Relaxed structures from a DFT study of Hf on Ca's site in CaF2 (Fm-3m)

They can include metastable forms and reference structures, such as a clean host or a free molecule. Learned potentials proposed many of the starting structures, and made any amorphous part.

A periodic cell (Ca19F40Hf, charge -1, atomic moments summing to 0.6 μB), relaxed in r2SCAN with forces of up to 0.18 eV/Å left:
60
Lattice="-2.7192 5.4383 8.1575 8.1575 5.4383 2.7192 -8.1575 5.4383 -2.7192" pbc="T T T"
Hf -7.98 5.597 -2.532
F -4.135 4.07 -1.365
F -5.63 7.953 -0.174
Ca -5.513 5.606 -0.071
Ca -2.804 8.143 -0.056
Ca -2.776 2.736 0.005
F -1.255 9.619 1.233
F -4.116 4.073 1.338
F 1.264 4.216 1.281
F -1.36 6.836 1.327
F 1.375 6.82 1.346
F 1.273 9.475 1.265
F -1.386 4.059 1.358
F -4.005 6.735 1.425
F -3.996 9.535 1.376
F -6.889 6.715 1.532
Ca -5.449 8.123 2.609
Ca 0.159 2.646 2.677
Ca 2.7 5.347 2.701
Ca -2.708 5.393 2.713
Ca -0.004 8.153 2.698
Ca -2.706 10.891 2.701
F 1.333 6.795 4.049
F 6.753 6.771 3.985
F -4.095 9.493 4.036
F -1.397 9.482 4.034
F 1.338 9.501 4.03
F -4.109 12.225 4.042
F -1.357 4.054 4.114
F 1.32 4.148 4.143
F -4.09 6.787 4.113
F -1.372 6.784 4.06
F 4.046 6.783 4.068
F -6.832 9.466 4.051
F -1.392 12.225 4.051
F -9.637 9.611 4.183
Ca -2.747 8.142 5.414
Ca 2.676 8.16 5.408
Ca -5.459 10.829 5.375
Ca -2.745 13.584 5.42
Ca -0.026 5.438 5.452
Ca -0.032 10.822 5.458
F -6.636 12.164 6.704
F -4.045 12.157 6.742
F -1.461 6.76 6.763
F 1.314 6.786 6.763
F -4.133 9.437 6.759
F -1.405 9.485 6.771
F 1.334 9.481 6.788
F 4.074 9.503 6.75
F 1.362 12.206 6.843
F -1.355 12.261 6.78
F -3.961 6.656 6.92
Ca -2.761 10.88 8.123
Ca 2.73 10.84 8.151
Ca 0.015 13.578 8.154
Ca -0.061 8.085 8.318
F 3.997 9.39 9.429
F 1.372 9.588 9.458
F 1.398 12.241 9.521

A periodic cell (Ca19F40Hf, net moment 2 μB), relaxed in HSE06:
60
Lattice="-2.7192 5.4383 8.1575 8.1575 5.4383 2.7192 -8.1575 5.4383 -2.7192" pbc="T T T"
F -4.083 4.077 -1.354
F -6.807 6.803 -1.371
F -4.084 6.801 -1.354
Hf 0.001 0.001 0.001
Ca -2.721 2.717 0.004
Ca -5.44 5.439 -0.005
Ca 0 5.439 0.001
Ca -2.722 8.161 0.004
F 1.35 9.514 1.348
F -4.075 4.08 1.364
F -1.359 4.08 1.366
F 1.366 4.08 1.36
F -6.793 6.8 1.35
F -4.075 6.798 1.364
F -1.359 6.798 1.366
F 1.367 6.798 1.36
F -4.07 9.516 1.366
F -1.346 9.512 1.35
Ca 0.004 2.719 2.722
Ca -2.726 5.439 2.728
Ca 2.732 5.439 2.725
Ca -5.436 8.156 2.717
Ca 0.004 8.159 2.721
Ca -2.712 10.877 2.712
F -1.356 4.078 4.086
F 1.365 4.081 4.077
F -4.083 6.801 4.088
F -1.356 6.801 4.086
F 1.366 6.798 4.077
F 4.087 6.8 4.085
F 6.812 6.804 4.069
F -9.527 9.513 4.091
F -6.804 9.516 4.073
F -4.084 9.52 4.082
F -1.365 9.516 4.073
F 1.364 9.516 4.069
F -4.083 12.235 4.081
F -1.365 12.238 4.074
Ca -0.005 5.439 5.443
Ca -2.723 8.156 5.438
Ca 2.721 8.161 5.437
Ca -5.448 10.878 5.437
Ca 0.007 10.877 5.429
Ca -2.723 13.599 5.438
F -4.066 6.804 6.812
F -1.37 6.803 6.81
F 1.353 6.801 6.793
F -4.084 9.519 6.8
F -1.359 9.518 6.793
F 1.359 9.519 6.793
F 4.075 9.516 6.807
F -4.084 12.236 6.8
F -1.359 12.237 6.792
F 1.359 12.236 6.794
Ca 0.005 8.156 8.157
Ca 2.725 10.877 8.166
Ca 0.005 13.599 8.157
F 1.367 9.516 9.513
F 4.091 9.513 9.531
F 1.367 12.238 9.513

A periodic cell (Ca19F40Hf, charge -1, net moment 1 μB), relaxed in HSE06 with forces of up to 0.18 eV/Å left:
60
Lattice="-2.7192 5.4383 8.1575 8.1575 5.4383 2.7192 -8.1575 5.4383 -2.7192" pbc="T T T"
F -7.025 6.732 -1.533
F -4.204 6.844 -1.361
Ca -2.751 2.742 -0.018
Ca -5.448 5.492 0.01
Ca -0.058 5.54 0.002
Ca -2.677 8.249 0.021
F -0.217 8.481 0.161
Hf -0.283 10.609 0.22
F -4.114 4.103 1.33
F -6.828 6.853 1.294
F -1.406 4.099 1.356
F 1.315 4.063 1.371
F -1.487 6.731 1.395
F -4.142 6.824 1.402
F 1.394 6.772 1.369
F -4.199 9.512 1.37
F 1.477 9.654 1.362
Ca -0.077 8.238 2.604
Ca -0.061 2.747 2.702
Ca -2.784 5.458 2.731
Ca 2.7 5.452 2.718
Ca -5.494 8.199 2.719
Ca -2.708 10.863 2.652
F -1.428 6.819 4.015
F 4.037 6.835 4.048
F 6.775 6.873 4.038
F -1.426 4.096 4.081
F 1.284 4.119 4.073
F 1.323 6.836 4.064
F -6.876 9.54 4.057
F -4.141 9.537 4.077
F -1.424 9.512 4.139
F 1.335 9.553 4.063
F -9.587 9.713 4.072
F -4.106 12.283 4.06
F -1.403 12.277 4.055
F -4.155 6.836 4.154
Ca -0.063 5.524 5.411
Ca 2.678 8.17 5.411
Ca -5.485 10.897 5.408
Ca -0.061 10.898 5.379
Ca -2.733 8.18 5.459
Ca -2.776 13.632 5.458
F -1.252 6.998 6.644
F 4 9.55 6.74
F -4.186 12.215 6.735
F -1.38 12.294 6.733
F 1.292 12.265 6.746
F 1.374 6.823 6.793
F -4.114 9.504 6.791
F 1.293 9.545 6.763
F -6.799 9.552 6.779
F -1.417 9.643 6.832
F -3.962 6.723 6.964
Ca -0.072 8.185 8.124
Ca 2.625 10.91 8.121
Ca -0.107 13.654 8.124
F 4.005 9.642 9.345
F 1.302 9.554 9.484
F 1.366 12.299 9.46

A periodic cell (Ca19F40Hf, charge -2, net moment 2 μB), relaxed in HSE06 with forces of up to 0.32 eV/Å left:
60
Lattice="-2.7192 5.4383 8.1575 8.1575 5.4383 2.7192 -8.1575 5.4383 -2.7192" pbc="T T T"
Hf -7.924 5.685 -2.474
Ca -5.544 5.611 -0.11
F -5.597 7.979 -0.137
Ca -2.758 2.723 0
Ca -2.794 8.165 -0.047
F -4.103 4.048 1.344
F -1.397 4.082 1.347
F 1.276 4.246 1.3
F -1.35 6.829 1.306
F 1.373 6.81 1.346
F 1.309 9.408 1.298
F -1.293 9.594 1.267
F -3.991 6.736 1.434
F 4.094 6.81 1.376
F -4.002 9.542 1.392
F -6.874 6.718 1.564
Ca 0.175 2.599 2.616
Ca -5.443 8.124 2.603
Ca 2.694 5.349 2.708
Ca -2.708 5.388 2.704
Ca -0.01 8.167 2.68
Ca -2.7 10.884 2.715
F -1.381 6.787 4.013
F 1.312 6.798 4.044
F 6.645 6.77 4.03
F -4.095 9.492 4.048
F -4.104 12.227 4.048
F -1.376 4.063 4.105
F 1.318 4.148 4.149
F -4.091 6.785 4.105
F 4.004 6.777 4.076
F -6.812 9.465 4.052
F -1.405 9.473 4.056
F 1.331 9.485 4.05
F -9.6 9.571 4.14
F -1.4 12.215 4.082
Ca -0.032 5.426 5.444
Ca -2.755 8.128 5.439
Ca 2.671 8.158 5.405
Ca -5.461 10.836 5.376
Ca -2.73 13.597 5.432
Ca -0.028 10.818 5.457
F -1.43 6.749 6.655
F 1.334 6.776 6.745
F 4.072 9.504 6.744
F -6.597 12.186 6.714
F -4.013 12.156 6.739
F -6.821 9.503 6.785
F -4.13 9.463 6.755
F -1.4 9.499 6.763
F 1.348 9.495 6.775
F -1.34 12.249 6.788
F -4.028 6.696 6.865
F 1.364 12.213 6.863
Ca -2.751 10.87 8.122
Ca 2.726 10.847 8.156
Ca 0.006 13.595 8.158
Ca -0.116 8.046 8.336
F 3.978 9.377 9.405
F 1.368 9.601 9.46

A periodic cell (Ca19F40Hf, charge -3, net moment 3 μB), relaxed in HSE06:
60
Lattice="-2.7192 5.4383 8.1575 8.1575 5.4383 2.7192 -8.1575 5.4383 -2.7192" pbc="T T T"
F -6.709 6.685 -1.452
F -4.099 4.116 -1.32
Hf -0.216 0.211 -0.002
Ca -2.633 2.614 0
Ca -5.45 5.403 -0.02
Ca -2.684 8.148 -0.01
F -4.14 4.107 1.341
F -1.25 4.242 1.294
F -6.768 6.752 1.305
F -4.068 6.764 1.278
F -4.053 9.43 1.337
F -1.265 9.465 1.291
F 1.416 3.99 1.354
F 1.303 6.739 1.412
F 3.874 6.679 1.41
F -1.382 6.824 1.398
F 1.405 9.42 1.383
Ca -0.16 2.589 2.573
Ca -2.634 11.005 2.606
Ca -2.68 5.299 2.697
Ca 2.685 5.323 2.741
Ca -0.01 8.135 2.743
Ca -5.39 8.101 2.756
F -3.988 6.678 3.894
F -4.003 9.542 3.969
F 1.377 4.001 4.095
F -1.282 4.085 4.111
F 3.865 6.658 4.067
F -1.363 6.768 4.125
F 1.295 6.75 4.097
F -9.438 9.428 4.081
F 1.386 9.446 4.101
F -6.777 9.501 4.053
F -1.341 9.475 4.053
F -1.262 12.136 4.246
F -4.093 12.174 4.184
F 5.682 7.888 5.161
Ca 0.006 5.394 5.447
Ca -5.382 10.747 5.441
Ca 0.052 10.782 5.436
Ca -2.654 13.572 5.407
Ca -2.865 8.069 5.519
Ca 2.844 8.113 5.47
F -5.172 7.89 5.707
F 1.351 12.154 6.722
F 1.407 6.747 6.784
F -1.283 9.452 6.776
F 1.417 9.452 6.797
F -3.941 9.703 6.81
F -6.735 12.208 6.758
F -4.016 12.283 6.83
F -1.281 6.681 6.865
F 4.084 9.499 6.891
F -1.29 12.191 6.861
Ca 0.051 8.115 8.131
Ca -2.64 10.887 8.155
Ca 0.094 13.568 8.182
Ca 2.821 11.028 8.301
F 1.409 9.455 9.488
F 4.206 9.472 9.59

A periodic cell (Ca19F40Hf), relaxed in HSE06 with forces of up to 0.34 eV/Å left:
60
Lattice="-2.7192 5.4383 8.1575 8.1575 5.4383 2.7192 -8.1575 5.4383 -2.7192" pbc="T T T"
Hf -8.033 5.574 -2.582
F -4.158 4.06 -1.361
F -5.628 7.956 -0.178
Ca -2.826 8.114 -0.076
Ca -2.793 2.756 0.015
Ca -5.47 5.606 -0.014
F -1.2 9.682 1.195
F -4.113 4.082 1.338
F 1.261 4.234 1.279
F -1.349 6.854 1.342
F 1.392 6.866 1.348
F 1.268 9.6 1.255
F -1.388 4.046 1.377
F -4.003 6.731 1.444
F -3.964 9.526 1.37
F -6.906 6.709 1.506
Ca -5.444 8.117 2.621
Ca 0.177 2.701 2.71
Ca -2.697 5.393 2.734
Ca 2.728 5.361 2.703
Ca 0.013 8.132 2.711
Ca -2.749 10.892 2.723
F 6.85 6.722 3.967
F 1.354 6.793 4.043
F -4.11 9.487 4.042
F -1.405 9.483 3.999
F 1.329 9.5 4.008
F -4.136 12.209 4.045
F -1.405 12.222 4.012
F 1.347 4.156 4.148
F -4.077 6.782 4.141
F -1.352 6.793 4.103
F 4.087 6.793 4.072
F -6.873 9.471 4.061
F -1.344 4.056 4.153
F -9.693 9.677 4.226
Ca 0.003 5.445 5.43
Ca -2.744 8.159 5.398
Ca 2.67 8.162 5.404
Ca -5.472 10.812 5.377
Ca -0.045 10.824 5.45
Ca -2.77 13.555 5.396
F 4.079 9.493 6.728
F -6.681 12.137 6.688
F -4.066 12.12 6.748
F 1.282 6.787 6.763
F -4.139 9.399 6.767
F -1.413 9.476 6.757
F 1.326 9.485 6.768
F 1.359 12.203 6.827
F -1.362 12.28 6.768
F -3.932 6.594 6.932
F -1.467 6.72 6.87
Ca 2.718 10.82 8.115
Ca -2.767 10.888 8.122
Ca 0.04 13.546 8.156
Ca -0.043 8.136 8.325
F 3.949 9.331 9.383
F 1.361 9.591 9.446
F 1.434 12.242 9.515

A periodic cell (Ca19F40Hf, charge -1, net moment 3 μB), relaxed in HSE06:
60
Lattice="-2.7192 5.4383 8.1575 8.1575 5.4383 2.7192 -8.1575 5.4383 -2.7192" pbc="T T T"
Hf -8.006 5.601 -2.557
F -4.108 4.057 -1.364
F -5.827 7.764 -0.373
Ca -2.758 2.727 0.01
Ca -5.494 5.542 -0.049
Ca -2.758 8.148 -0.048
F 1.268 4.251 1.284
F -1.366 6.829 1.332
F 1.365 6.839 1.349
F 1.319 9.469 1.322
F -1.289 9.598 1.283
F -4.114 4.071 1.351
F -1.401 4.075 1.359
F -4.035 6.756 1.404
F 4.102 6.793 1.382
F -4.038 9.507 1.36
F -6.888 6.708 1.555
Ca 0.102 2.655 2.674
Ca -2.721 5.408 2.714
Ca 2.693 5.377 2.697
Ca -5.46 8.112 2.653
Ca -0.006 8.159 2.701
Ca -2.727 10.875 2.711
F -1.377 6.783 4.045
F 6.705 6.771 4.041
F -4.098 9.487 4.048
F -1.36 4.056 4.101
F 1.337 4.11 4.117
F -4.091 6.779 4.112
F 1.329 6.785 4.053
F 4.03 6.78 4.079
F -6.824 9.473 4.055
F -1.401 9.483 4.05
F 1.333 9.484 4.062
F -4.105 12.225 4.058
F -1.405 12.217 4.068
F -9.587 9.589 4.156
Ca -0.013 5.428 5.433
Ca -2.745 8.139 5.433
Ca 2.677 8.15 5.42
Ca -5.452 10.836 5.385
Ca -2.728 13.599 5.435
Ca -0.034 10.825 5.465
F -1.414 6.758 6.713
F -6.613 12.161 6.713
F 1.326 6.774 6.757
F -4.122 9.477 6.768
F -1.401 9.493 6.77
F 1.337 9.482 6.803
F 4.069 9.5 6.778
F -4.027 12.207 6.755
F -1.347 12.259 6.786
F -4.016 6.721 6.878
F 1.362 12.206 6.87
Ca -2.755 10.889 8.127
Ca 2.723 10.847 8.171
Ca 0.008 13.588 8.166
Ca -0.064 8.093 8.271
F 4.067 9.481 9.494
F 1.378 9.55 9.485

A periodic cell (Ca19F40Hf, charge -1, net moment 1 μB), relaxed in HSE06:
60
Lattice="-2.7192 5.4383 8.1575 8.1575 5.4383 2.7192 -8.1575 5.4383 -2.7192" pbc="T T T"
Hf -8.001 5.581 -2.546
F -4.143 4.067 -1.364
F -5.64 7.948 -0.177
Ca -5.513 5.617 -0.065
Ca -2.786 2.739 0.013
Ca -2.798 8.14 -0.049
F -4.118 4.073 1.344
F 1.261 4.226 1.283
F -1.355 6.829 1.327
F 1.266 9.479 1.267
F -1.264 9.602 1.251
F -1.391 4.055 1.36
F -4.006 6.741 1.44
F 1.379 6.829 1.352
F 4.12 6.8 1.374
F -4.001 9.533 1.379
F -6.892 6.711 1.542
Ca -5.452 8.121 2.623
Ca 0.166 2.646 2.677
Ca -2.708 5.389 2.715
Ca 2.699 5.352 2.704
Ca -0.002 8.144 2.702
Ca -2.719 10.892 2.708
F 6.734 6.757 3.985
F -4.101 9.49 4.043
F -1.401 9.486 4.037
F 1.33 9.496 4.028
F -4.115 12.219 4.048
F -1.395 12.22 4.045
F -1.363 4.058 4.12
F 1.323 4.144 4.147
F -4.089 6.782 4.127
F -1.375 6.788 4.054
F 1.328 6.792 4.056
F 4.034 6.785 4.077
F -6.835 9.473 4.062
F -9.624 9.593 4.18
Ca -0.028 5.436 5.444
Ca -2.747 8.144 5.415
Ca 2.668 8.161 5.412
Ca -5.46 10.83 5.381
Ca -2.742 13.58 5.417
Ca -0.036 10.818 5.465
F -6.633 12.159 6.711
F -4.037 12.164 6.75
F -1.467 6.747 6.751
F 1.302 6.781 6.767
F -4.137 9.441 6.764
F -1.411 9.479 6.772
F 1.333 9.486 6.784
F 4.072 9.499 6.754
F -1.355 12.253 6.78
F -3.97 6.672 6.919
F 1.362 12.211 6.854
Ca 2.721 10.839 8.149
Ca -2.761 10.879 8.126
Ca 0.014 13.57 8.159
Ca -0.065 8.086 8.333
F 4 9.392 9.43
F 1.374 9.582 9.463

A periodic cell (Ca19F40Hf, charge +2), relaxed in DD-RSH-CAM:
60
Lattice="-2.7192 5.4383 8.1575 8.1575 5.4383 2.7192 -8.1575 5.4383 -2.7192" pbc="T T T"
F -6.935 6.655 -1.503
F -4.159 4.071 -1.334
F -4.155 6.808 -1.333
Hf 0.001 0.001 0.001
Ca -2.757 2.771 0.016
Ca 0.001 5.44 0.001
Ca -2.756 8.107 0.016
Ca -5.41 5.439 0.057
F -1.229 9.664 1.209
F 1.203 9.651 1.225
F -6.797 6.812 1.293
F 1.397 4.045 1.355
F -4.071 4.091 1.399
F -1.353 4.051 1.397
F -4.071 6.786 1.4
F -1.353 6.834 1.397
F 1.397 6.828 1.355
F -4.014 9.504 1.361
Ca 2.775 5.438 2.714
Ca -5.438 8.159 2.72
Ca -2.775 10.877 2.747
Ca 0.015 2.771 2.759
Ca -2.712 5.439 2.775
Ca 0.018 8.107 2.759
F 6.949 6.669 3.936
F -1.383 9.508 3.999
F 1.361 9.505 4.015
F -1.385 12.245 4.001
F 1.398 4.092 4.072
F -4.077 6.812 4.146
F 1.401 6.787 4.073
F 4.148 6.811 4.079
F -6.86 9.504 4.079
F -4.116 9.53 4.087
F -4.118 12.225 4.087
F -1.334 4.07 4.16
F -1.332 6.807 4.158
F -9.647 9.662 4.231
Ca 0.058 5.438 5.412
Ca -2.733 8.209 5.401
Ca 2.72 8.159 5.439
Ca -5.493 10.877 5.445
Ca -0.005 10.878 5.384
Ca -2.735 13.545 5.4
F 1.292 6.811 6.799
F -4.115 9.484 6.804
F -1.364 9.488 6.762
F 1.353 9.529 6.76
F 1.354 12.224 6.759
F -4.114 12.266 6.804
F -1.364 12.271 6.762
F -3.939 6.655 6.942
F -1.508 6.667 6.941
F 4.079 9.505 6.863
Ca 0.04 8.209 8.143
Ca 2.693 10.877 8.102
Ca 0.039 13.545 8.142
F 1.442 9.51 9.493
F 1.438 12.246 9.492
F 4.236 9.65 9.653

A periodic cell (Ca19F40Hf, charge +1, net moment 1 μB), relaxed in DD-RSH-CAM:
60
Lattice="-2.7192 5.4383 8.1575 8.1575 5.4383 2.7192 -8.1575 5.4383 -2.7192" pbc="T T T"
F -6.86 6.7 -1.445
F -4.115 4.075 -1.348
F -4.115 6.804 -1.348
Hf 0.001 0.001 0.001
Ca -2.737 2.74 0.01
Ca -5.416 5.439 0.028
Ca 0.001 5.439 0.001
Ca -2.737 8.138 0.01
F -6.795 6.804 1.318
F -1.293 9.617 1.277
F 1.294 9.614 1.278
F -4.072 4.084 1.383
F -1.353 4.056 1.381
F 1.377 4.053 1.353
F -4.072 6.794 1.383
F -1.353 6.825 1.38
F 1.378 6.823 1.353
F -4.045 9.512 1.363
Ca 0.009 2.738 2.735
Ca -2.715 5.439 2.747
Ca 2.743 5.439 2.716
Ca 0.01 8.14 2.735
Ca -5.438 8.158 2.72
Ca -2.747 10.877 2.739
F 6.867 6.703 3.999
F -1.368 9.512 4.036
F 1.362 9.513 4.04
F -1.369 12.242 4.037
F -1.349 4.074 4.123
F 1.379 4.084 4.072
F -4.079 6.804 4.121
F -1.348 6.804 4.122
F 1.38 6.795 4.072
F 4.114 6.803 4.082
F -6.83 9.512 4.077
F -4.097 9.522 4.087
F -4.097 12.233 4.086
F -9.582 9.616 4.163
Ca 0.03 5.439 5.42
Ca -2.726 8.177 5.424
Ca 2.72 8.159 5.439
Ca -5.46 10.877 5.443
Ca -0.002 10.878 5.412
Ca -2.727 13.578 5.424
F 1.326 6.804 6.796
F -4.095 9.492 6.806
F -1.364 9.494 6.778
F 1.355 9.522 6.776
F 4.078 9.513 6.839
F 1.355 12.232 6.776
F -4.095 12.261 6.806
F -1.364 12.263 6.779
F -4.015 6.7 6.884
F -1.427 6.703 6.879
Ca 0.02 8.179 8.149
Ca 2.699 10.877 8.131
Ca 0.02 13.576 8.149
F 1.398 9.513 9.507
F 1.397 12.242 9.507
F 4.146 9.614 9.601

A periodic cell (Ca19F40Hf, net moment 2 μB), relaxed in DD-RSH-CAM:
60
Lattice="-2.7192 5.4383 8.1575 8.1575 5.4383 2.7192 -8.1575 5.4383 -2.7192" pbc="T T T"
Hf -8.155 5.439 -2.718
F -4.081 4.078 -1.354
F -6.803 6.797 -1.366
F -4.081 6.8 -1.354
Ca -2.718 2.713 0.003
Ca -5.433 5.439 0
Ca 0 5.439 0.001
Ca -2.718 8.165 0.003
F -4.072 4.077 1.364
F -1.358 4.079 1.365
F 1.365 4.079 1.359
F -6.795 6.798 1.351
F -4.072 6.801 1.365
F -1.358 6.799 1.364
F 1.365 6.799 1.359
F -4.071 9.519 1.365
F -1.35 9.519 1.355
F 1.355 9.519 1.353
Ca 0.003 2.715 2.718
Ca -2.724 5.439 2.723
Ca 2.727 5.439 2.723
Ca -5.437 8.156 2.717
Ca 0.003 8.163 2.718
Ca -2.718 10.877 2.719
F -1.356 4.079 4.084
F 1.366 4.077 4.075
F -4.082 6.798 4.087
F -1.356 6.8 4.084
F 1.366 6.801 4.074
F 4.086 6.798 4.084
F 6.807 6.798 4.074
F -9.522 9.519 4.086
F -6.802 9.518 4.074
F -4.084 9.516 4.084
F -1.364 9.517 4.076
F 1.363 9.519 4.07
F -4.084 12.239 4.084
F -1.365 12.237 4.076
Ca 0 5.439 5.436
Ca -2.722 8.152 5.442
Ca 2.72 8.161 5.436
Ca -5.444 10.878 5.438
Ca 0.006 10.877 5.434
Ca -2.722 13.603 5.442
F -4.071 6.797 6.807
F -1.365 6.798 6.805
F 1.355 6.799 6.794
F -4.083 9.517 6.801
F -1.36 9.517 6.794
F 1.356 9.516 6.793
F 4.076 9.518 6.806
F -4.082 12.238 6.801
F -1.359 12.238 6.794
F 1.357 12.239 6.793
Ca 0.002 8.153 8.158
Ca 2.718 10.877 8.161
Ca 0.001 13.603 8.157
F 1.365 9.517 9.513
F 4.087 9.519 9.527
F 1.365 12.238 9.513

A periodic cell (Ca19F40Hf, charge -1, net moment 1 μB), relaxed in DD-RSH-CAM:
60
Lattice="-2.7192 5.4383 8.1575 8.1575 5.4383 2.7192 -8.1575 5.4383 -2.7192" pbc="T T T"
F -7.035 6.717 -1.55
F -4.201 6.846 -1.359
Ca -2.746 2.737 -0.014
Ca -5.455 5.484 0.003
Ca -0.056 5.54 -0.001
Ca -2.673 8.24 0.016
F -0.206 8.494 0.151
Hf -0.284 10.6 0.222
F -4.115 4.103 1.326
F -6.831 6.849 1.291
F -1.404 4.105 1.352
F 1.317 4.056 1.374
F -1.477 6.737 1.384
F -4.14 6.823 1.395
F 1.387 6.77 1.369
F -4.216 9.517 1.365
F 1.472 9.64 1.365
Ca -0.072 8.228 2.603
Ca -0.067 2.742 2.696
Ca -2.78 5.459 2.725
Ca 2.697 5.451 2.717
Ca -5.498 8.2 2.713
Ca -2.721 10.88 2.671
F -1.422 6.82 4.008
F 6.776 6.881 4.037
F -1.431 4.096 4.083
F 1.273 4.117 4.068
F 1.322 6.837 4.058
F 4.036 6.833 4.053
F -6.877 9.539 4.06
F -4.145 9.545 4.074
F 1.332 9.552 4.064
F -9.588 9.726 4.075
F -4.106 12.287 4.064
F -1.406 12.28 4.061
F -4.154 6.84 4.15
F -1.424 9.518 4.157
Ca -0.058 5.522 5.405
Ca 2.676 8.174 5.412
Ca -5.487 10.898 5.411
Ca -0.062 10.897 5.388
Ca -2.731 8.182 5.452
Ca -2.777 13.637 5.469
F -1.242 7.005 6.632
F 4.002 9.555 6.737
F -4.186 12.213 6.741
F -1.38 12.298 6.736
F 1.293 12.268 6.748
F 1.376 6.819 6.792
F -4.111 9.498 6.789
F 1.298 9.546 6.769
F -6.792 9.55 6.777
F -1.416 9.643 6.843
F -3.947 6.711 6.974
Ca -0.067 8.186 8.124
Ca 2.63 10.91 8.124
Ca -0.114 13.657 8.128
F 4.002 9.633 9.347
F 1.303 9.551 9.488
F 1.367 12.299 9.462

A periodic cell (Ca19F40Hf, charge -2, net moment 2 μB), relaxed in DD-RSH-CAM with forces of up to 0.16 eV/Å left:
60
Lattice="-2.7192 5.4383 8.1575 8.1575 5.4383 2.7192 -8.1575 5.4383 -2.7192" pbc="T T T"
Hf -7.96 5.644 -2.509
F -4.097 4.071 -1.363
Ca -5.531 5.616 -0.094
F -5.587 7.987 -0.127
Ca -2.75 2.719 0.001
Ca -2.801 8.167 -0.044
F -4.099 4.051 1.346
F 1.28 4.235 1.304
F -1.351 6.826 1.298
F 1.368 6.799 1.344
F 1.302 9.397 1.294
F -1.305 9.583 1.264
F -1.391 4.084 1.35
F -3.994 6.735 1.432
F 4.093 6.81 1.377
F -4.007 9.546 1.395
F -6.869 6.722 1.56
Ca 0.183 2.612 2.635
Ca -5.445 8.128 2.601
Ca -2.706 5.391 2.706
Ca 2.693 5.35 2.71
Ca -0.01 8.171 2.679
Ca -2.694 10.886 2.713
F -1.381 6.787 4.003
F 1.308 6.799 4.046
F 6.636 6.763 4.024
F -4.096 9.495 4.048
F -4.101 12.225 4.048
F -1.374 4.067 4.105
F 1.316 4.148 4.147
F -4.092 6.786 4.102
F 3.997 6.776 4.076
F -6.81 9.467 4.052
F -1.403 9.476 4.059
F 1.335 9.489 4.056
F -9.602 9.562 4.132
F -1.397 12.221 4.086
Ca -2.749 8.127 5.438
Ca 2.672 8.155 5.405
Ca -5.464 10.836 5.379
Ca -2.732 13.595 5.431
Ca -0.031 5.431 5.452
Ca -0.027 10.824 5.45
F -1.437 6.743 6.644
F 4.073 9.505 6.742
F -4.012 12.15 6.736
F -6.6 12.187 6.721
F 1.34 6.781 6.751
F -4.126 9.463 6.752
F -1.393 9.504 6.765
F 1.35 9.5 6.775
F -1.34 12.247 6.792
F -4.033 6.692 6.855
F 1.36 12.213 6.863
Ca -2.75 10.863 8.124
Ca 2.725 10.849 8.153
Ca 0.006 13.603 8.164
Ca -0.092 8.064 8.345
F 3.968 9.37 9.398
F 1.367 9.604 9.463

A periodic cell (Ca19F40Hf, charge -3, net moment 3 μB), relaxed in DD-RSH-CAM:
60
Lattice="-2.7192 5.4383 8.1575 8.1575 5.4383 2.7192 -8.1575 5.4383 -2.7192" pbc="T T T"
F -6.671 6.681 -1.448
F -4.101 4.117 -1.323
Hf -0.191 0.183 -0.001
Ca -2.66 2.644 0
Ca -5.446 5.405 -0.018
Ca -2.678 8.148 -0.011
F -4.14 4.109 1.344
F -1.252 4.239 1.3
F -6.769 6.751 1.312
F -4.073 6.768 1.276
F -4.057 9.432 1.336
F -1.261 9.43 1.292
F 1.415 3.994 1.36
F 1.298 6.736 1.412
F 3.87 6.681 1.405
F -1.383 6.81 1.397
F 1.405 9.425 1.376
Ca -0.166 2.602 2.586
Ca -2.647 11.008 2.616
Ca -2.682 5.305 2.696
Ca 2.686 5.329 2.74
Ca -0.012 8.132 2.738
Ca -5.393 8.104 2.752
F -3.996 6.685 3.888
F -4.01 9.544 3.971
F 1.377 4.009 4.098
F -1.287 4.086 4.111
F 3.86 6.659 4.074
F -1.366 6.77 4.123
F 1.288 6.751 4.094
F -9.438 9.431 4.083
F -6.778 9.501 4.056
F -1.34 9.48 4.056
F 1.382 9.451 4.098
F -4.088 12.177 4.182
F -1.266 12.145 4.251
F 5.683 7.885 5.162
Ca 0.009 5.398 5.446
Ca -5.382 10.752 5.442
Ca 0.046 10.786 5.437
Ca -2.66 13.573 5.413
Ca -2.87 8.082 5.506
Ca 2.842 8.115 5.469
F -5.172 7.885 5.706
F 1.351 12.156 6.723
F 1.423 6.748 6.783
F -1.284 9.454 6.778
F 1.411 9.453 6.789
F -3.942 9.7 6.804
F -6.721 12.209 6.755
F -4.011 12.269 6.832
F -1.238 6.671 6.871
F 4.083 9.501 6.88
F -1.289 12.19 6.868
Ca 0.05 8.112 8.133
Ca -2.645 10.882 8.155
Ca 0.094 13.568 8.18
Ca 2.81 11.03 8.289
F 1.406 9.457 9.487
F 4.211 9.439 9.586
